Computed values

Experimentally, bulk MgTi2O5 (pseudobrookite, Cmcm) has a band gap of 3.4 eV. The (001) surface of karrooite (magnesium dititanate) (5.0 Å film) was studied in WC, where its calculated minimum direct band gap equals 3.009 eV.
Experimentally, GeSe (Pnma) has a smallest direct gap of 1.15 eV (single crystal, room-temperature absorption). orthorhombic germanium monoselenide was studied in HSE06@PBE, where its calculated minimum direct band gap equals 1.490 eV.
Within HSE06@PBE, a (111)-oriented slab of Rb2S (rubidium sulphide) (about 9 Å thick, with Na for the outermost Rb) is found to have a calculated minimum direct band gap of 2.707 eV.
orthorhombic Cd3SSe2 (100) (#44) (4.3 Å film) was studied in HSE06@PBE, where its calculated minimum direct band gap equals 2.807 eV.
In the lab, bulk MoSe2 (P63/mmc) shows a smallest direct gap of 1.55 eV (single crystal, 300 K, A exciton transition energy, exciton binding not added, piezoreflectance). An ultrathin sheet of 3R-molybdenum(IV) selenide (#160) (2 layers) was studied in HSE06@PBE, where its calculated minimum direct band gap equals 2.100 eV.
Within PBEsol, trigonal Ga3Sc2AlN6 (10-10) (#157) (4.9 Å film) is found to have a calculated minimum direct band gap of 1.676 eV.
The (11-20) surface of MgZn3S2Se2 (P3m1) (9.8 Å film) was studied in HSE06@PBE, where its calculated minimum direct band gap equals 3.305 eV.
Within PBE, orthorhombic PbHfS3 (010) (#62) (3.8 Å film) is found to have a calculated minimum direct band gap of 2.340 eV.
Within PBEsol, an ultrathin sheet of Si3H (with F for the outermost H) is found to have a calculated minimum direct band gap of 1.260 eV.
Within PBEsol, the (001) surface of InTaS2Se2 (P21/c) (6.3 Å film) is found to have a calculated minimum direct band gap of 1.004 eV.
In experiments on Si (Fd-3m), the smallest direct gap is 3.29 eV (at 300 K, by electroreflectance, on a single crystal). diamond cubic elemental silicon was studied in PBEsol, where its calculated minimum direct band gap equals 2.514 eV.
Within PBEsol, the (010) surface of Cd3ZnS2Se2 (Cm) (8.3 Å film) is found to have a calculated minimum direct band gap of 1.812 eV.
tetragonal zircon bismuth orthovanadate (110) (#141) (7.7 Å film) was studied in HSEsol, where its calculated minimum direct band gap equals 3.348 eV.
Within HSE06, the (010) surface of sinoite (disilicon dinitride oxide) (5.5 Å film) is found to have a calculated minimum direct band gap of 4.204 eV.
Within PBE, monoclinic aluminium niobate (#12) is found to have a calculated minimum direct band gap of 3.792 eV.
An ultrathin sheet of tetragonal MgPbO2 (#99) (1 layer) was studied in PBE0@PBE, where its calculated minimum direct band gap equals 3.834 eV.
Within HSE06@PBE, tetragonal silicon(IV) sulfide (110) (12.0 Å film) is found to have a calculated minimum direct band gap of 3.626 eV.
Experiment gives Al0.5In0.5N (alloy, wurtzite, P63mc) an optical gap of 2.56 eV (film, sputtered on sapphire, degenerate n-type 10^20-10^21 cm-3, Burstein-Moss shifted). Within PBE+D4, trigonal InAlN2 (#156) is found to have a calculated minimum direct band gap of 1.033 eV.
When bulk PbF2 (cubic, Fm-3m) is measured, the band gap is 5.0 eV. The (010) surface of α-PbF2 (Pnma) (9.6 Å film) was studied in RPBE, where its calculated minimum direct band gap equals 4.299 eV.
monoclinic In2SeS (#6) was studied in r2SCAN+D3(BJ), where its calculated minimum direct band gap equals 1.092 eV.
In the lab, YNbO4 (C2/c) shows a band gap of 4.4 eV (transmittance). monoclinic YNbO4 (yttrium orthoniobate) (#13) was studied in PBE0@PBE, where its calculated minimum direct band gap equals 6.461 eV.
When bulk Ga2Se3 (α, sphalerite, F-43m) is measured, the smallest direct gap is 2.1 eV. Within HSE06@PBE, the (0001) surface of hexagonal Ga2Se3 (digallium triselenide) (#178) (6.4 Å film) is found to have a calculated minimum direct band gap of 2.802 eV.
Experiment gives InGaS3 (P61) a band gap of 2.73 eV (imaging spectroscopic ellipsometry). Within PBEsol, monoclinic InGaS3 (#9) is found to have a calculated minimum direct band gap of 1.223 eV.
Within HSE06, the (11-20) surface of GaAlAs2 (R3m) (6.0 Å film) is found to have a calculated minimum direct band gap of 1.082 eV.
The (010) surface of ScAlN2 (C2/m) (7.6 Å film) was studied in PBE, where its calculated minimum direct band gap equals 0.798 eV.
monoclinic Na5Cl3I2 (100) (#12) (18.4 Å film) was studied in HSE06@PBE, where its calculated minimum direct band gap equals 4.472 eV.
As measured, bulk Li2CO3 (C2/c) has an optical gap of 7.5 eV (roughly, between 7.1 and 7.6 eV by the onset's assumed shape, at 295 K, by reflection electron energy loss spectroscopy). Within HSE06@PBE, the (001) surface of zabuyelite (Li2CO3) (C2/c) (11.5 Å film) is found to have a calculated minimum direct band gap of 6.943 eV.
As measured, bulk ZnF2 (P42/mnm) has a band gap of 7.0 eV. Within PBE, rutile-type zinc difluoride (110) (10.0 Å film) is found to have a calculated minimum direct band gap of 3.064 eV.
As measured, bulk SrSiN2 (P21/c) has an optical gap of 4.2 eV (roughly, at an unstated temperature). monoclinic SrSiN2 (010) (#14) (7.3 Å film) was studied in HSE06@PBE, where its calculated minimum direct band gap equals 3.074 eV.
orthorhombic In2AlN3 (100) (#36) (10.3 Å film) was studied in PBE, where its calculated minimum direct band gap equals 0.781 eV.
Within PBE, tetragonal In3GaTe4 (100) (#121) (4.1 Å film) is found to have a calculated minimum direct band gap of 0.595 eV.
As measured, bulk CdTe (F-43m) has a band gap of 1.45 eV (bulk). zincblende cadmium(II) telluride (110) (#216) (4.5 Å film) was studied in HSE06, where its calculated minimum direct band gap equals 2.797 eV.